| compound | symmetry | case | experimental value | theory | remark | result |
|---|---|---|---|---|---|---|
| rhombohedral NaNbS3 | R3c, rhombohedral | - | - | PBE | doubtful: the cell is unstable against strain in DFT | elastic constant C11 79.56 GPa; elastic constant C12 43.42 GPa; elastic constant C13 29.05 GPa; elastic constant C33 54.04 GPa; elastic constant C44 -1.08 GPa |
| Pt | - | - | C11 = 347 GPa (cubic, single crystal, 298 K) | PBEsol | doubtful | elastic constant C11 349.6 GPa |
| B2 AuZn | Pm-3m, cubic | - | C11 = 147.4 GPa (single crystal, experiment), C12 = 133.9 GPa (single crystal, experiment), C44 = 66.6 GPa (single crystal, 0 K, resonant ultrasound spectroscopy) | SevenNet-l3i5 (machine-learned potential) | - | elastic constant C11 116.3 GPa; elastic constant C12 126.4 GPa; elastic constant C44 9.25 GPa |
| cubic W | Fm-3m, cubic | - | - | WC | doubtful: the cell is unstable against strain in DFT | elastic constant C11 87.62 GPa; elastic constant C12 413.2 GPa; elastic constant C44 -107.8 GPa |
| CuPdNiIn | F-43m | - | - | PET-OMat-S (machine-learned potential) | - | elastic constant C11 112.2 GPa; elastic constant C12 148.8 GPa; elastic constant C44 59.66 GPa |
| B2 AgBr | - | - | - | PBEsol | - | elastic constant C11 94.31 GPa; elastic constant C12 37.48 GPa; elastic constant C44 -14.18 GPa |
| cuprite Cu2O | - | - | C11 = 116.5 GPa (pulse-echo), C12 = 105 GPa, C44 = 13.6 GPa (cuprite, 293 K) | rigid-ion Morse (force field) | - | elastic constant C11 105.9 GPa; elastic constant C12 114.0 GPa; elastic constant C44 19.62 GPa |
| cubic Fe3AlSi | Pm-3m, cubic | - | - | PET-OMat-S (machine-learned potential) | - | elastic constant C11 298.5 GPa; elastic constant C12 -15.85 GPa; elastic constant C44 -0.65 GPa |
| tetragonal SrFCl | P4/nmm, tetragonal | same cell size and shape as BaFCl | - | PET-OMat-S (machine-learned potential) | - | elastic constant C11 38.89 GPa; elastic constant C12 4.53 GPa; elastic constant C13 8.79 GPa; elastic constant C33 -9.95 GPa; elastic constant C44 4.89 GPa |
| hexagonal KCuO | P6_3/mmc, hexagonal | - | - | SevenNet-0 (machine-learned potential) | - | elastic constant C11 75.28 GPa; elastic constant C12 79.33 GPa; elastic constant C13 22.10 GPa; elastic constant C33 72.10 GPa; elastic constant C44 12.29 GPa |
| cuprite-type Ag2O | Pn-3m, cubic | - | - | r2SCAN+rVV10 | - | elastic constant C11 88.17 GPa; elastic constant C12 88.91 GPa; elastic constant C44 -2.55 GPa |
| NiCuAl6 | P-6m2 | - | - | PET-OMat-S (machine-learned potential) | - | elastic constant C11 111.2 GPa; elastic constant C12 136.4 GPa; elastic constant C13 52.14 GPa; elastic constant C33 159.3 GPa; elastic constant C44 16.91 GPa |